{"formula": "Bi1 F6 Rh1", "sg": "R-3", "xc": "SevenNet-0 (machine-learned potential)", "bulk modulus [GPa]": 19}
{"formula": "Au2 Ba1 Pb1 Te4", "sg": "I222", "xc": "HSE06", "calculated band gap [eV]": 0.17}
{"formula": "La1 O8 V2 Y1", "sg": "I-4m2", "xc": "r²SCAN", "static permittivity": 12.0}
{"formula": "Mg1 Rh1 Zn1", "sg": "I4mm", "xc": "SCAN+rVV10", "density of states within about 0.2 eV of the Fermi level [states/eV per atom]": 0.238, "mean Fermi velocity [10⁵ m/s]": 8.038}
{"formula": "Ta3W2N5", "sg": "P-6m2", "case": "on the lattice of Ta3Nb2N5", "xc": "HSE06", "density of states within about 0.2 eV of the Fermi level [states/eV per atom]": 0.279}
{"formula": "In1 Ru1 Sc2", "sg": "P4/mmm", "case": "under 1.5 GPa pressure", "xc": "HSE06", "volume [Å³ per atom]": 19.1, "measured": "In1 Ru1 Sc2 (P4/mmm) at ambient pressure: volume 19.23 Å³/atom (293 K, diffraction)"}
{"formula": "Li4 P1 Rb2 Sb1", "sg": "Pmm2", "xc": "PET-MAD-S 1.6 (machine-learned potential)", "remark": "without LO-TO splitting", "top optical phonon [cm⁻¹]": 453}
{"formula": "C1 In1 Ti2 Y1", "sg": "P4/mmm", "case": "with the lattice vectors of ScTi₂InC", "xc": "PBEsol", "density of states within about 0.2 eV of the Fermi level [states/eV per atom]": 0.649, "Drude plasma energy (mean over directions) [eV]": 3.346, "Drude plasma energy (in the basal plane) [eV]": 3.285, "Drude plasma energy (along c) [eV]": 3.464, "resistivity times mean free path, ρλ (mean over directions) [10⁻¹⁶ Ω m²]": 14.61, "resistivity times mean free path, ρλ (in the basal plane) [10⁻¹⁶ Ω m²]": 14.40}
{"formula": "Al1 In1 N4 Sc2", "sg": "Cmmm", "xc": "PBEsol", "energy of formation [eV per atom]": -1.25}
{"formula": "P1 Rb1 Zn1", "sg": "P6₃/mmc", "case": "with the lattice vectors of KZnP", "xc": "r2SCANh", "calculated smallest direct gap [eV]": 2.052}
{"formula": "As1 Ni1 Te1", "sg": "P3m1", "xc": "BEEF-vdW", "volume [Å³ per atom]": 21.2}
{"formula": "LiNaHgF6", "sg": "P312", "xc": "SevenNet-0 (machine-learned potential)", "remark": "doubtful: it relaxed to a cell whose proportions differ from the given one's by over 8%", "bulk modulus [GPa]": 33}
{"formula": "antiperovskite Mg₃NSb", "case": "under biaxial strain of +1.6% in the (001) plane", "xc": "vdW-DF-cx", "energy relative to the unstrained cell [meV/atom]": 4.450, "mean in-plane stress, positive in tension [GPa]": 2.501}
{"formula": "Ag2 Al1 Zn5", "sg": "I4/mmm", "xc": "LDA", "calculated band gap [eV]": 0.00}
{"formula": "Ag2 Au3", "sg": "C2/m", "case": "under biaxial strain of +1.2% in the (001) plane", "xc": "r²SCAN", "lowest optical phonon at the zone centre (negative if imaginary) [cm⁻¹]": 62.31}
{"formula": "B2 FeSi", "case": "under biaxial strain of +2% in the (001) plane", "xc": "LDA", "volume [Å³ per atom]": 10.2}
{"formula": "CdZnTe2", "sg": "Pmm2", "case": "+2% biaxial strain in the (001) plane", "xc": "r²SCAN", "volume [Å³ per atom]": 32.3}
{"formula": "Au3 Zn1", "sg": "Pm-3m", "xc": "MACE-MPA-0 (machine-learned potential)", "volume [Å³ per atom]": 17.2, "measured": "Au3 Zn1 (Cmce): volume 16.26 Å³/atom (diffraction)"}
{"formula": "Mg5 Se2 Te4 Zn1", "sg": "P3m1", "xc": "PET-OMAD-S (machine-learned potential)", "remark": "without LO-TO splitting", "top optical phonon [cm⁻¹]": 307}
{"formula": "HgCdZn2Se4", "sg": "Pmm2", "xc": "PBEsol", "bulk modulus [GPa]": 58}
{"formula": "Hg5 Ir2", "sg": "C2/m", "xc": "PET-OMAD-S (machine-learned potential)", "remark": "without LO-TO splitting", "top optical phonon [cm⁻¹]": 178}
{"formula": "Se3 Te3 V1 Zr2", "sg": "P3m1", "xc": "rVV10", "density [g/cm³]": 5.814, "mean distance to the nearest neighbour [Å]": 2.755, "lattice constant a [Å]": 3.820, "lattice constant c [Å]": 19.28, "mean distance from the V site to its 6 nearest neighbours [Å]": 2.761}
{"formula": "Ge1 Pt3 Sr2", "sg": "R-3m", "xc": "HSE06", "remark": "without LO-TO splitting", "top optical phonon [cm⁻¹]": 182}
{"formula": "Pd3 Ta2", "sg": "Fmmm", "xc": "vdW-DF2", "volume [Å³ per atom]": 17.6}